## Rb2PbCl6 (P-3m1)
PET-OMat-S (machine-learned potential) results
volume: 33 Å³/atom
observed: Rb2PbCl6 (Fm-3m): volume 29.43 Å³/atom (diffraction)

## TaAgCl<sub>6</sub> (R-3), (0001)-plane biaxial strain: +0.75%
PBEsol results
volume: 24 Å³/atom

## LiAg2Si (Fm-3m), on the lattice of LiCu2Si
AM05 results
density of states within about 0.2 eV of the Fermi level: 0.191 states/eV per atom
mean Fermi velocity: 12.48 10⁵ m/s

## GaInSc<sub>2</sub>N<sub>4</sub> (R3m)
r2SCAN+D3(BJ) results
static permittivity: 42

## MgHg<sub>2</sub>SnTe<sub>4</sub> (I-4)
HSE06 results
remark: without LO-TO splitting
top optical phonon: 225 cm-1

## Cs<sub>2</sub>TeN<sub>2</sub> (R-3m)
PET-MAD-S 1.6+D3(BJ) (machine-learned potential) results
shear modulus (Hill average): 7.72 GPa
Young's modulus (Hill average): 19.24 GPa
elastic constant C11: 22.87 GPa
elastic constant C12: 8.62 GPa
elastic constant C13: 4.16 GPa
elastic constant C33: 34.83 GPa

## Al<sub>5</sub>CuTi (P4/mmm)
r2SCAN results
volume: 16 Å³/atom

## InSn<sub>3</sub>N (Pm-3m)
MACE-MPA-0 (machine-learned potential) results
energy of formation: 0.5 eV/atom

## PtNb<sub>2</sub>Zr (P4<sub>2</sub>/mmc)
PBEsol+DMFT results
largest lasting moment of a d shell in the paramagnet: 0.134 μB
largest instantaneous moment of a d shell: 1.746 μB
mass enhancement of the quasiparticles: 1.089

## CuAgMnSbS4 (I-4)
rMS-RPBEl results
volume: 23 Å³/atom

## HfPbO<sub>3</sub> (R3m), (0001)-plane biaxial strain: -1.5%
WC results
volume: 14 Å³/atom
observed: unstrained HfPbO3 (Pbam): volume 13.97 Å³/atom (diffraction)

## CaO2 (C2/c)
r2SCAN results
energy of formation: -2.2 eV/atom
observed: CaO2 (I4/mmm): formation enthalpy -661 kJ/mol (298 K)

## Al<sub>2</sub>PtIr (Cmme)
BEEF-vdW results
volume: 15 Å³/atom

## ZnNa<sub>2</sub>SiS<sub>2</sub>Se<sub>2</sub> (Fmm2), (010)-plane biaxial strain: +2.4%
r2SCAN results
theoretical smallest direct gap: 1.966 eV

## cubic spinel V<sub>2</sub>MgO<sub>4</sub>, uniaxial strain ε = +0.8% along [001]
rev-vdW-DF2+U results
remark: not the ground state
net moment: 0.6 μB/atom

## SrAgPdSi2 (I-4m2)
r2SCAN results
density: 6.189 g/cm³
mean distance to the nearest neighbour: 2.638 Å
lattice constant a: 4.370 Å
lattice constant c: 10.06 Å
mean distance from the Pd site to its 4 nearest neighbours: 2.555 Å